DFT results

According to DFT-LDA, BaMgOPo [No. 186] has a V/N of 27.1 Å³ per atom.

At the HSE06 hybrid DFT level, Sc$_5$Y$_3$N$_8$ [No. 99] shows a V/N of 12.6 Å³ per atom.

According to GGA-PBEsol, Ti$_3$CO$_8$ [No. 1] has a V/N of 19.3 Å³ per atom.

At the DFT-LDA level, aluminium oxychloride [No. 59] shows a V/N of 14.3 Å³ per atom. Measurements on AlOCl (Pmmn) find a volume of 16.71 Å³/atom (diffraction).

According to r2SCAN+rVV10, HfSnS$_2$Te$_2$ [No. 164] has a V/N of 26.5 Å³ per atom.

According to MACE-MPA-0+D3(BJ) (machine-learned potential), rhombohedral BiAlO3 [R3c] (+1.6% biaxial strain in the (11-20) plane) has a V/N of 11.5 Å³ per atom.

According to r2SCAN+SOC, Sn$_2$PbSi$_5$ [No. 8] has a V/N of 25.6 Å³ per atom.

According to PBEsol0, Na$_2$MgGeTe$_4$ [No. 82] has a V/N of 33.6 Å³ per atom.